Simulation summary

compound & space group & case & functional & cell volume per atom [Å3/atom] & measured \\
\hline
HfMoO4 & C2/m & - & r2SCAN+U & 12 & - \\
MnFeAl$_{4}$ & P4/mmm & ISPIN = 1 & r²SCAN & 13 & - \\
wurtzstannite Cu$_{2}$ZnSnS$_{4}$ & - & - & r²SCAN & 20 & Cu2ZnSnS4 (I-4): volume = 20.02 Å³/atom (293 K, diffraction) \\
Ta$_{54}$S & P4/mmm & ISPIN = 1 & r²SCAN & 18 & - \\
Zn$_{2}$Mn$_{3}$O$_{8}$ & P4$_{3}$32 & - & r²SCAN & 10 & - \\
AgGePS & Pca2$_{1}$ & - & r2SCAN+rVV10 & 21 & - \\
CaTi$_{2}$SnO$_{6}$ & Pmc2$_{1}$ & - & HSE06 & 12 & - \\
BaDy2Te4 & Pnma & - & r²SCAN & 36 & volume = 35.06 Å³/atom (diffraction) \\
CrSn8Ge7F48 & Fmmm & - & PBEsol & 18 & - \\
Rb$_{3}$SnO$_{3}$(NH$_{2}$) & P$\bar{1}$ & - & r²SCAN & 18 & - \\
NaInW2O8 & P2/c & - & r2SCAN+rVV10 & 12 & volume = 12.27 Å³/atom (diffraction) \\
Gd$_{3}$Pd$_{5}$ & Cmcm & - & r²SCAN & 20 & - \\
ScCdSn & I4/mmm & - & r2SCAN+rVV10 & 23 & - \\
Ca$_{3}$AlSb$_{3}$ & Pnma & - & r²SCAN & 30 & - \\
HfMnSi & Pnma & - & r²SCAN & 16 & - \\
Ba3In4Bi4 & C2/m & - & r2SCANh & 39 & - \\
Na$_{2}$VO$_{3}$ & C2/m & - & r²SCAN & 11 & - \\
NaH8BC4O4 & C2/c & - & r2SCAN+rVV10 & 9 & volume = 9.01 Å³/atom (113 K, diffraction) \\
gamma-TeO$_{2}$ & - & - & r²SCAN & 16 & volume = 15.23 Å³/atom (diffraction) \\
Ba$_{13}$Nb$_{14}$O$_{42}$ & P$\bar{1}$ & - & r²SCAN & 14 & - \\
shandite Co$_{3}$InSnS$_{2}$ & - & - & r2SCAN+rVV10 & 15 & - \\
Ca$_{8}$Y$_{7}$Bi$_{8}$GaSe$_{32}$ & Cm & - & HSEsol & 28 & - \\
Er$_{4}$Ni$_{15}$BeIn$_{4}$ & R3m & ISPIN = 1 & r²SCAN & 14 & - \\
Zr$_{2}$FeCo$_{3}$ & R$\bar{3}$m & - & r²SCAN & 14 & - \\
SmBi$_{3}$O$_{4}$Cl$_{4}$ & P4mm & - & HSE06 & 19 & - \\
Ca16Sn15SiO48 & P-1 & - & PBEsol & 12 & - \\
YIn7Sb24S48 & Cm & - & HSE06+D3 & 24 & - \\
Sc4SbS3 & P63/mmc & - & r²SCAN & 19 & - \\
K$_{2}$AuGa & P4/nmm & - & r2SCAN+rVV10 & 35 & - \\
AgIrS$_{2}$ & R$\bar{3}$m & - & r2SCAN+rVV10 & 19 & - \\
ordered Mg$_{0.25}$Zn$_{0.75}$Te & P$\bar{4}$3m & - & r2SCAN+rVV10 & 29 & - \\
Th$_{2}$Cu$_{3}$ & Cmcm & - & r²SCAN & 21 & - \\